Computed values

With BEEF-vdW, we obtain for rock-salt RbCl in Fm-3m a lattice parameter a of 6.764 Å. As measured, RbCl (Fm-3m) has a = 6.58 Å (rock-salt, 298 K). With optB88-vdW, we obtain for alpha-La2S3 a lattice parameter a of 7.605 Å, a unit cell dimension b of 4.158 Å and a c lattice constant of 15.871 Å. When La2S3 (Pnma) is measured, a = 7.66, b = 4.22, c = 15.95 Å (diffraction, on the paper's own axes). With BEEF-vdW, we obtain for O3Tl2 in Ia-3 a lattice parameter a of 10.838 Å. Measurements on O3Tl2 (Ia-3) find a = 10.59 Å (D5_3 (bixbyite type), diffraction). Calculations on rock-salt CsH in Fm-3m with vdW-DF2 yield a lattice parameter a of 6.453 Å. Measurements on it find a = 6.376 Å (rock salt, X-ray diffraction). With BLYP, we obtain for sylvanite (AgAuTe4) a lattice parameter a of 9.336 Å, a unit cell dimension b of 5.043 Å, a c lattice constant of 10.512 Å and a beta of 123.93 °. Experiment gives it b = 4.478 Å (X-ray structure refinement, on the paper's own axes). Calculations on TlAsS2 in P21/c with HSE06 yield a lattice parameter a of 6.287 Å, a unit cell dimension b of 11.542 Å, a c lattice constant of 12.864 Å and a beta of 104.57 °. Calculations on K2O2 in Cmce with LDA yield a lattice parameter a of 6.501 Å, a unit cell dimension b of 6.747 Å and a c lattice constant of 6.295 Å. As measured, K2O2 (Cmce) has a = 6.736, b = 7.001, c = 6.479 Å (diffraction, on the paper's own axes). With B3LYP, we obtain for B2 IrY in Pm-3m a lattice parameter a of 3.455 Å. When it is measured, a = 3.4 Å. Calculations on bixbyite In2O3 in Ia-3 with PBE0 yield a lattice parameter a of 10.136 Å. In the lab, it shows a = 10.118 Å (bulk). With PBE+D3, we obtain for B2Fe2O5 in P-1 (remark: D3 may have made this false) a lattice parameter a of 3.138 Å, a unit cell dimension b of 6.485 Å, a c lattice constant of 8.917 Å, an α of 102.80 °, a beta of 88.05 ° and a lattice angle γ of 94.66 °. Experiment gives B2Fe2O5 (P-1) a = 3.239, b = 6.168, c = 9.387 Å (single crystal, single-crystal X-ray diffraction, on the paper's own axes). With revPBE, we obtain for Au2HfAl in Fm-3m a lattice parameter a of 6.656 Å. Experimentally, it has a = 6.55 Å (Cu2AlMn type, from two-phase alloy of this nominal composition, X-ray powder diffraction). With optB88-vdW, we obtain for VCl3 in R-3 a lattice parameter a of 5.973 Å and a c lattice constant of 17.240 Å. Experiment gives VCl3 (R-3) a = 6.045, c = 17.45 Å (hexagonal, 298 K).